DFT (PBEsol) predicts that VRuAgAu (Pmmm) has a magnetization M of 0.3 Bohr magnetons per atom.
r2SCAN+rVV10 gives MgAu2Sn (Fm-3m) an average DOS within approximately ±0.2 eV of the Fermi level of 0.257 states/eV per atom and an avg. Fermi velocity vF of 11.79 10⁵ m/s.
DFT (PBEsol) predicts that IrCoGeSi (Pmn21) has a softest optical mode frequency at q = 0 (negative if unstable) of 88.04 cm-1.
DFT (PBEsol) predicts that RbAuSe2O8 (P-1) has a bulk modulus B0 of 13 GPa.
PET-OMat-S (machine-learned potential) predicts that W2Mo2Si7Ge (I4mm) has a ΔEf of -0.4 eV atom⁻¹.
When SnO2 (Pbcn) is measured, a = 4.714, b = 5.727, c = 5.214 Å (powder, X-ray diffraction, on the paper's own axes). When SnO2 (tetragonal, hexagonal or orthorhombic) is measured, the density is 6.95 g/cm³. r2SCAN meta-GGA predicts that α-PbO2-type SnO2 (Pbcn) has a lattice parameter a of 4.732 Å, a unit-cell edge length b of 5.743 Å, a lattice parameter c of 5.238 Å, a mass density of 7.032 g/cc, a nearest-neighbor distance averaged over all atoms of 2.035 Å and a Sn–neighbour distance averaged over the 6 closest atoms of 2.069 Å.
rVV10 gives tin telluride (R-3m) (+0.75% biaxial strain in the (0001) plane) an E_strained − E_unstrained of 0.748 meV atom⁻¹ and a ⟨σ∥⟩ (tension positive) of 0.459 GPa.
DFT (PBEsol) predicts that Na4Be4As3P (Imm2) has a polycrystalline longitudinal sound velocity of 5.738 km s⁻¹, a polycrystalline shear wave velocity of 3.522 km s⁻¹ and a Debye temperature derived from elastic moduli of 440.9 K.
DFT (PBEsol) predicts that AgZn2AlS4 (I-42m) has a ΔEf of -0.8 eV atom⁻¹.
r2SCAN meta-GGA gives AlTaPt2 (Pmm2) (on the lattice of MgTaPt2) a nearest-neighbor distance averaged over all atoms of 2.704 Å and an Al-site bond length averaged over the 12 nearest neighbours of 2.846 Å.
SCAN gives Mn4C5 (I4/m) a magnetization M of 0.8 Bohr magnetons per atom.
DFT-LDA gives CuAl (Pm-3m) an average DOS within approximately ±0.2 eV of the Fermi level of 0.308 states/eV per atom and an avg. Fermi velocity vF of 8.903 10⁵ m/s.